Calculated properties

With rev-vdW-DF2, we obtain for AlBN2 (P3m1) (at 4 GPa) an a of 2.771 angstrom, a lattice constant c of 13.90 angstrom, a volumetric mass density of 3.547 g/cc, a nearest-neighbor distance averaged over all atoms of 1.663 angstrom, a d_min(Al–first shell) of 1.798 angstrom and a distance from aluminum to the furthest atom in its first coordination sphere of 1.874 angstrom.

Calculations on PdAg2Cu3Sn2 (Pm, No. 6) with TPSS yield a calculated bandgap energy of 0.00 eV.

Calculations on Lu2CH2 (I-4m2, No. 119) with PBEsol (remark: doubtful: the cell is unstable against strain in DFT) yield a c11 of 90.97 GPa, a c12 of 26.53 GPa, a c13 of 39.65 GPa, a c33 of 102.8 GPa and a c44 of -26.84 GPa.

Calculations on MgZn4O5 (R-3m, No. 166) (under +3.38% shear between [0001] and [11-20]) with PBE yield a hole effective mass (harmonic mean over directions) of 1.104 mₑ, a strain energy of 2.062 meV atom⁻¹ and a shear stress component of 1.926 GPa.

In experiments on LaTiO3 (phase not stated), the saturation moment per atom is 0.0014 μB (polycrystal, 4.2 K, weak ferromagnet, approximate value). Calculations on LaTiO3 (P-3m1, No. 164) with PBE yield a magnetic moment per atom of 0.20 μB per atom.

Calculations on Pb2SnHfO6 (R3m, No. 160) (-1.5% uniaxial deformation along [11-20]) with PET-MAD-S 1.6 (machine-learned potential) yield a strain energy of 2.039 meV atom⁻¹ and a uniaxial tensile stress (negative in compression) of -3.061 GPa.

Calculations on As2O2Te (R3m, No. 160) with HSE06@PBE yield a calculated bandgap energy of 0.66 eV.

Calculations on Li2AuBi (F-43m, No. 216) with PBEsol yield a DOS within ~0.2 eV of EF of 0.122 states/eV per atom.

In experiments on MgO (periclase, Fm-3m), the bulk modulus is 163 GPa (adiabatic). With rigid-ion Morse (force field), we obtain for MgO (Pm-3n) a K0 of 94 GPa.

As measured, Zn (P63/mmc) at ambient pressure has a volume of 15.21 Å³/atom (diffraction). With PBE+D3(BJ), we obtain for hexagonal close-packed Zn (8 GPa) a volume of 13.1 Å³/atom.

Calculations on Cd3Se2Te (P3m1, No. 156) with bond-order (force field) yield a lowest zone-center optical phonon frequency (negative if imaginary) of 46.31 cm⁻¹.

With r²SCAN+rVV10, we obtain for TiRu3O8 (C2/m, No. 12) (under uniaxial strain of -3% in the [001] direction, other dimensions fixed) a DOS within ~0.4 eV of EF of 0.603 states/eV per atom.

With PBEsol, we obtain for Ga7AlAs6Sb2 (Pm) an E_f of -0.24 eV/atom.

Calculations on Pb2HfGeN4 (Cm, No. 8) (+1% uniaxial deformation along [100]) with PBE yield a hole effective mass (harmonic mean over directions) of 0.860 mₑ, a strain energy of 0.614 meV atom⁻¹ and a uniaxial tensile stress (negative in compression) of 1.290 GPa.

Calculations on Sn2GeSi (P-4m2, No. 115) (3 GPa) with HSE06 yield a calculated bandgap energy of 0.75 eV.

Calculations on SnPbSi2O8 (Pmmm, No. 47) with revPBE (remark: doubtful: it includes the strain energy of another functional's geometry) yield an E_f of -1.37 eV/atom.